{"formula": "RbTe₂Se₆", "sg": "R-3m, rhombohedral", "xc": "DFT (r2SCAN)", "electronic density of states near the Fermi level (within about 0.4 eV) [states/eV per atom]": 0.473}
{"formula": "ReTiMo₂Te₈", "sg": "Pmm2, orthorhombic", "xc": "rVV10", "electronic density of states near the Fermi level (within about 0.4 eV) [states/eV per atom]": 0.603, "spin polarization P close to the Fermi level [%]": 2.54, "largest local spin magnetic moment μ_spin [μ_B]": 0.180}
{"formula": "ordered SnS₁.₂₅Te₀.₇₅", "sg": "Cm, monoclinic", "case": "+3% (100) biaxial strain, out-of-plane dimension fixed", "xc": "DFT (LDA)", "electronic density of states near the Fermi level (within about 0.4 eV) [states/eV per atom]": 0.247}
{"formula": "ZrPt₃Se₈", "sg": "C2/m, monoclinic", "case": "+1.5% strain applied along the [001] axis", "xc": "PBE+D3(BJ)", "electronic density of states near the Fermi level (within about 0.4 eV) [states/eV per atom]": 0.261, "elastic strain energy [meV atom⁻¹]": 1.231, "σ (uniaxial, tension positive) [GPa]": 1.169}
{"formula": "Zr₃SnS₈", "sg": "Imm2, orthorhombic", "xc": "optB86b-vdW", "electronic density of states near the Fermi level (within about 0.4 eV) [states/eV per atom]": 0.231}
{"formula": "Fe3C", "sg": "Pnma", "case": "-1.5% biaxial strain in the (100) plane", "xc": "DFT-PBEsol", "remark": "doubtful", "electronic density of states near the Fermi level (within about 0.4 eV) [states/eV per atom]": 0.927, "elastic strain energy [meV atom⁻¹]": 5.639, "average in-plane stress (tensile positive) [GPa]": -6.576}
{"formula": "Zr₃Ta₃Mo₂Si₄", "sg": "Amm2, orthorhombic", "case": "+3.6% shear, axes [100] and [001]", "xc": "DFT (r2SCAN)", "electronic density of states near the Fermi level (within about 0.4 eV) [states/eV per atom]": 0.603, "elastic strain energy [meV atom⁻¹]": 9.686, "shear stress [GPa]": 5.161}
{"formula": "Pb₃Ge₁₃", "sg": "P3m1, trigonal", "case": "+0.75% shear, axes [1-100] and [0001]", "xc": "DFT-PBE", "electronic density of states near the Fermi level (within about 0.4 eV) [states/eV per atom]": 0.182, "elastic strain energy [meV atom⁻¹]": 0.107, "shear stress [GPa]": 0.170}
{"formula": "ordered SnS₀.₅Se₁.₅", "sg": "P-3m1, trigonal", "xc": "DFT-PBE", "remark": "doubtful", "electronic density of states near the Fermi level (within about 0.4 eV) [states/eV per atom]": 0.397}
{"formula": "ZrTi₅N₆", "sg": "C2/m, monoclinic", "case": "-1.2% strain applied along the [010] axis", "xc": "DFT (r2SCAN)", "electronic density of states near the Fermi level (within about 0.4 eV) [states/eV per atom]": 0.385}
{"formula": "VSn4S9Se", "sg": "P3m1", "case": "+1.2% biaxial strain in the (0001) plane", "xc": "DFT-PBEsol", "electronic density of states near the Fermi level (within about 0.4 eV) [states/eV per atom]": 0.209, "spin polarization P close to the Fermi level [%]": 75.58, "largest local spin magnetic moment μ_spin [μ_B]": 1.263}
{"formula": "La₃TiAl₂O₉", "sg": "P4/mmm, tetragonal", "xc": "vdW-DF", "electronic density of states near the Fermi level (within about 0.4 eV) [states/eV per atom]": 0.206, "spin polarization P close to the Fermi level [%]": 34.16, "largest local spin magnetic moment μ_spin [μ_B]": 0.484}
{"formula": "Ti3AlC2", "sg": "P63/mmc", "case": "-3% biaxial strain in the (0001) plane", "xc": "revTPSS", "remark": "doubtful: the average over energy may be far from the value at the Fermi level itself, and can even change the other way", "electronic density of states near the Fermi level (within about 0.4 eV) [states/eV per atom]": 0.342}
{"formula": "NbWTa₂S₃Te₃Se₂", "sg": "P3m1, trigonal", "xc": "rVV10", "electronic density of states near the Fermi level (within about 0.4 eV) [states/eV per atom]": 0.633}
{"formula": "LiCuZr₄Sb₆", "sg": "I-42m, tetragonal", "case": "uniaxially strained by -3% along [110], zero transverse strain", "xc": "vdW-DF-cx", "electronic density of states near the Fermi level (within about 0.4 eV) [states/eV per atom]": 0.549, "σ (uniaxial, tension positive) [GPa]": -4.038}
{"formula": "WZrS₂Te₂", "sg": "Pm, monoclinic", "case": "uniaxially strained by +2.4% along [010], zero transverse strain", "xc": "PBE+D3(BJ)", "electronic density of states near the Fermi level (within about 0.4 eV) [states/eV per atom]": 0.335, "elastic strain energy [meV atom⁻¹]": 4.276, "σ (uniaxial, tension positive) [GPa]": 2.396}
{"formula": "Ta₂CS", "sg": "Amm2, orthorhombic", "case": "+0.8% equibiaxial strain in (001)", "xc": "DFT-PBEsol", "remark": "doubtful: the average over energy may be far from the value at the Fermi level itself, and can even change the other way", "electronic density of states near the Fermi level (within about 0.4 eV) [states/eV per atom]": 0.330}
{"formula": "ScTaFe₄", "sg": "P6₃mc, hexagonal", "xc": "DFT-PBEsol", "electronic density of states near the Fermi level (within about 0.4 eV) [states/eV per atom]": 0.960, "spin polarization P close to the Fermi level [%]": -5.84, "largest local spin magnetic moment μ_spin [μ_B]": 1.739, "measured": "ScTaFe4 (alloy, P63/mmc): ordered moment 0.38 μB (for Fe, 1.5 K, neutron powder diffraction)"}
{"formula": "ordered Ta₀.₂₅Nb₀.₇₅Co₃", "sg": "Pmm2, orthorhombic", "case": "-2.4% strain applied along the [010] axis", "xc": "DFT (LDA)", "electronic density of states near the Fermi level (within about 0.4 eV) [states/eV per atom]": 1.112}
{"formula": "NiCo2S4", "sg": "Fd-3m", "case": "+0.8% uniaxial strain along [110]", "xc": "DFT-PBEsol", "electronic density of states near the Fermi level (within about 0.4 eV) [states/eV per atom]": 0.519, "elastic strain energy [meV atom⁻¹]": 0.369, "σ (uniaxial, tension positive) [GPa]": 1.192}
{"formula": "IrBi3", "sg": "Im-3", "xc": "DFT-PBEsol", "electronic density of states near the Fermi level (within about 0.4 eV) [states/eV per atom]": 0.323, "G_VRH [GPa]": 43.06, "E_Hill [GPa]": 110.8, "C11 [GPa]": 163.7, "C12 [GPa]": 47.91, "C44 [GPa]": 35.28}
{"formula": "CdSn₅Se₆", "sg": "Cmm2, orthorhombic", "case": "+0.5% strain applied along the [010] axis", "xc": "DFT (LDA)", "electronic density of states near the Fermi level (within about 0.4 eV) [states/eV per atom]": 0.186}
{"formula": "Ga₂NAs", "sg": "Cm, monoclinic", "xc": "r²SCAN+rVV10", "electronic density of states near the Fermi level (within about 0.4 eV) [states/eV per atom]": 0.055}
{"formula": "Ta3NbS7Se", "sg": "P3m1", "case": "-3% biaxial strain in the (0001) plane", "xc": "r²SCAN+SOC", "remark": "doubtful", "electronic density of states near the Fermi level (within about 0.4 eV) [states/eV per atom]": 0.596}